Formula & Space group & Case & experimental value & Functional & Remark & Computed band gap [eV] \\
\hline
La3GeSe2 & C2/m & - & - & r²SCAN+SOC & - & 0.0 \\
Rb2IBrF2 & Cmcm & - & - & GW (G0W0@r²SCAN) & - & 5.0 \\
HfSn2S4Se2 & Cm & - & - & rVV10 & - & 0.3 \\
Pb4SnSe2Te3 & R3m & -1.5% (0001) biaxial strain & - & TM & - & 0.2 \\
MgHfN2 & R-3m & -0.5% uniaxial strain along [0001] & - & HSE & - & 1.9 \\
TiWCAs & P-6m2 & - & - & HSE & - & 0.0 \\
BaNiO3 & P6_3mc & under uniaxial strain of +3% in the [11-20] direction & - & HISS & - & 3.7 \\
Ta2HfAsP2 & Amm2 & with the lattice vectors of Ta2NbAsP2 & - & HSE & - & 0.0 \\
Ca4TaNbAs6 & C2 & - & - & optB88-vdW & - & 0.0 \\
Y6Si3TeS2 & C2/m & - & - & WC & - & 0.0 \\
Y3Ru2In & P4/mmm & -1% (110) biaxial strain & - & r²SCAN & - & 0.0 \\
GaS & Pnnm & - & GaS (P63/mmc): band gap = 2.55 eV (derivative of transmittance and reflectance spectra) & DFT-LDA & - & 1.6 \\
half-Heusler HfRhAs & F-43m & - & - & GGA-PBEsol & - & 0.4 \\
RbInSe & Cmcm & under uniaxial strain of +2% in the [010] direction & - & DFT-LDA & - & 0.0 \\
VAu2 & I4/mmm & - & - & r²SCAN & not the ground state & 0.0 \\
AgInTe2 & I-42d & external pressure of 2 GPa & AgInTe2 (I-42d) at ambient pressure: band gap = 1.0 eV (bulk) & HISS & - & 1.5 \\
InAl3P3Bi & P3m1 & external pressure of 3 GPa & - & N12 & - & 0.0 \\
PbGe7 & I-42m & - & - & HSE & - & 0.0 \\
Ba4Mg2Sb3As & Cm & - & - & LAK & - & 1.1 \\
Fr2MoAgBr6 & Fm-3m & - & - & r²SCAN & - & 1.2 \\
RbBeSb & P-6m2 & with the lattice vectors of KBeSb & - & GGA-PBEsol & - & 0.7 \\
α-KrF2 & - & external pressure of 8 GPa & - & r²SCAN+D3(BJ) & - & 3.2 \\
In2Si2O7 & C2/m & -2.4% axial strain along [010] at fixed cross-section & - & r²SCAN & - & 3.8 \\
Ca2Pd2In & Immm & with the lattice vectors of Ca2Pd2Ag & - & optB88-vdW & - & 0.0 \\